Computed values

We ran PBEsol0 on WZ GaAs (-1.2% (0001) biaxial strain) and found that its calculated minimum direct energy gap is 1.767 eV. When unstrained GaAs (zincblende, F-43m) is measured, the band gap is 1.43 eV. We ran DFT (r2SCAN) on an isolated sheet of TiZrPtS6 (+0.75% in-plane biaxial strain) and found that its calculated minimum direct energy gap is 1.495 eV. When cubic perovskite NbAgO3 is calculated with GW (G0W0 from PBE), the calculated minimum direct energy gap is 2.800 eV. Experimentally, NbAgO3 (Pbcm) has a band gap of 2.8 eV (polycrystal, UV-vis absorption). We ran hybrid DFT (HSE06) on GaLaO3 [Imma] (-1.5% axial strain in the [001] direction) and found that its calculated minimum direct energy gap is 5.133 eV. Experimentally, unstrained GaLaO3 (Pnma) has a band gap of 4.4 eV. We ran HSEsol on Si7Ge [P-43m] and found that its calculated minimum direct energy gap is 0.920 eV. When MoWS2Se2 [P3m1] is calculated with GFN1-xTB (tight binding), the calculated minimum direct energy gap is 1.241 eV. Measurements on MoWS2Se2 (alloy, P63/mmc) find an optical gap of 1.74 eV (nanostructure, UV-Vis absorbance). We ran HSE06@PBE on SiO2 [Ima2] (-0.75% axial strain in the [100] direction) and found that its calculated minimum direct energy gap is 7.678 eV. In the lab, unstrained SiO2 (P42/mnm) shows an optical gap of 8.75 eV (single crystal, 290 K, optical absorption threshold). When CdZnHf4O10 [Amm2] (on the lattice of CdZnGe4O10) is calculated with rSCAN, the calculated minimum direct energy gap is 4.389 eV. When MoWSe4 [P-6m2] (+1.5% (0001) biaxial strain) is calculated with GFN1-xTB (tight binding), the calculated minimum direct energy gap is 1.144 eV. In experiments on unstrained MoWSe4 (alloy, P63/mmc), the smallest direct gap is 1.6 eV (80 K, reflectance). We ran hybrid DFT (HSE06) on Ge5Si3 [P3m1] (at 2 GPa) and found that its calculated minimum direct energy gap is 1.009 eV. When BaTiO3 [Amm2] (+3% uniaxial strain along [010]) is calculated with AM05, the calculated minimum direct energy gap is 2.953 eV. In the lab, unstrained BaTiO3 (P4mm) shows a smallest direct gap of 3.05 eV (298 K, optical absorption). When ScSbO4 [I-4] is calculated with DFT (r2SCAN), the calculated minimum direct energy gap is 4.359 eV.